DFT results

| Crystal | Space group | Case | observed | Method | Remark | Result |
|---|---|---|---|---|---|---|
| cubic NiFe | Pm-3m, cubic | - | NiFe (alloy, Fm-3m): ordered moment 2.6 μB (for Fe, neutron diffuse scattering) | RPBE | - | density of states within about 0.2 eV of the Fermi level 1.598 states/eV per atom; mean Fermi velocity 2.709 10⁵ m/s; spin polarisation near the Fermi level -79.18 %; largest spin moment on one atom 2.858 μB |
| Pt2Pd2GeSi3 | Pm | -1% biaxial strain in the (001) plane | - | PBEsol | - | density of states within about 0.2 eV of the Fermi level 0.248 states/eV per atom; energy relative to the unstrained cell 2.335 meV/atom; mean in-plane stress, positive in tension -2.502 GPa |
| CoF3 | R-3c | - | ordered moment 4.4 μB (rhombohedral VF3 type, for Co, neutron diffraction) | r2SCAN | - | density of states within about 0.2 eV of the Fermi level 0.789 states/eV per atom; spin polarisation near the Fermi level -99.94 %; largest spin moment on one atom 3.252 μB |
| orthorhombic TiTaMo4 | Amm2, orthorhombic | +2.4% [001] uniaxial strain | - | AM05 | - | calculated band gap 0.00 eV |
| HgPSe3 | C2/m | -1% biaxial strain in the (001) plane | - | PBE+D3(BJ) | - | longest distance from Se to its first shell of neighbours 2.208 Å; strain normal to the (001) plane 0.631 % |
| rhombohedral In3B2N5 | R3m, rhombohedral | - | - | PET-OMAD-S (machine-learned potential) | without LO-TO splitting | highest zone-center phonon frequency 1230 cm-1 |
| monoclinic Cd2HgF6 | C2/m, monoclinic | - | - | PBEsol | - | energy relative to the Immm order 0.044 meV/atom |
| trigonal GaAl2As3 | P3m1, trigonal | biaxial ε_∥ = +1%, (0001) plane | - | PBEsol | without LO-TO splitting | highest zone-center phonon frequency 366 cm-1 |
| cubic SrF2 | Fm-3m, cubic | - | - | LDA | - | calculated band gap 7.00 eV |
| CoNiAl2 | P4/mmm | - | - | PBE | - | lattice constant a 2.898 Å; lattice constant c 5.690 Å; density 5.961 g/cm³; mean distance to the nearest neighbour 2.488 Å |
| rhombohedral Mg3ZnO4 | R-3m, rhombohedral | - | - | optB88-vdW | - | elastic constant C33 313.4 GPa; elastic constant C44 87.03 GPa; Poisson's ratio (Hill average) 0.221; longitudinal speed of sound in a polycrystal 8.175 km/s; transverse speed of sound in a polycrystal 4.891 km/s; elastic Debye temperature 754.4 K |
| tetragonal Fe12Pt3Pd | I4/mmm, tetragonal | +2% [001] uniaxial strain | - | EAM (force field) | - | volume 12.1 Å³/atom |